{"compound": "Pb4O2TeSe", "space_group": "Amm2", "method": "SG4", "mean electron effective mass [m_e]": 0.40}
{"compound": "Nb2Mn3Co", "space_group": "R-3m", "method": "SCAN", "remark": "doubtful: it includes the strain energy of another functional's geometry", "formation energy [eV/atom]": 0.01}
{"compound": "Zr4FeNiSb2", "space_group": "Pm", "system": "on the lattice of Zr4FeNiAs2", "method": "LDA", "calculated band gap [eV]": 0.00}
{"compound": "GaAlSe3", "space_group": "Cmc21", "system": "uniaxial [001] strain of +2%", "method": "GLLB-SC", "mean electron effective mass [m_e]": 0.20}
{"compound": "C32H16O6", "space_group": "P21/c", "system": "at a pressure of 3 GPa", "method": "rVV10", "remark": "doubtful: the cell isn't fully relaxed", "volume [Å³/atom]": 8.8, "measured": "C32H16O6 (P21/c) at ambient pressure: volume 10.56 Å³/atom (diffraction)"}
{"compound": "NaS", "space_group": "Cmce", "method": "HSE06", "longest distance from S to its first shell of neighbours [Å]": 2.116}
{"compound": "Ti2MnPt2CuIn2", "space_group": "P-4m2", "method": "PBEsol", "formation energy [eV/atom]": -0.41}
{"compound": "PbGe2Br6", "space_group": "C2/m", "method": "mTASK", "mean electron effective mass [m_e]": 0.59}
{"compound": "NaHgTe", "space_group": "C2/m", "method": "HSE06", "remark": "doubtful: it relaxed to a cell whose proportions differ from the given one's by over 8%", "calculated band gap [eV]": 1.76}
{"compound": "ordered Hg0.6Cd0.4S", "space_group": "R3m", "system": "at the lattice parameters of Hg3Zn2S5", "method": "HSE06", "calculated band gap [eV]": 1.05}
{"compound": "K2PbBr6", "space_group": "I4/m", "method": "PET-OMat-S+D3(BJ) (machine-learned potential)", "shear modulus (Hill average) [GPa]": 5.54, "Young's modulus (Hill average) [GPa]": 14.79, "elastic constant C11 [GPa]": 20.01, "elastic constant C12 [GPa]": 9.51, "elastic constant C13 [GPa]": 13.08, "elastic constant C33 [GPa]": 25.00}
{"compound": "Aurivillius-phase barium bismuth niobate", "method": "TASK", "mean electron effective mass [m_e]": 0.48}